{"formula": "BiCoOsO₆", "sg": "P312, No. 149", "xc": "r2SCAN+U", "energy of formation [eV/atom]": -1.24}
{"formula": "K₃Bi₃UTe₈", "sg": "R3̄m, No. 166", "xc": "r2SCAN+rVV10", "calculated band gap [eV]": 0.88}
{"formula": "AgVAsO₆", "sg": "C2/c, No. 15", "xc": "DFT-r2SCAN", "hole mass (at 17° from [101]) [m_e]": 1.0, "hole mass (at 20° from [10−1]) [m_e]": 5.5, "hole mass (along b) [m_e]": 8.0}
{"formula": "2H-WS₂", "xc": "DFT-HSE06", "calculated least direct gap [eV]": 2.30, "calculated band gap with spin-orbit coupling [eV]": 1.60, "calculated least direct gap with spin-orbit coupling [eV]": 2.01, "observed": "smallest direct gap 1.97 eV (roughly, as the A exciton's energy, at an unstated temperature, by spectroscopic ellipsometry, on exfoliated multilayer flakes), band gap 1.49 eV (scanning tunnelling spectroscopy)"}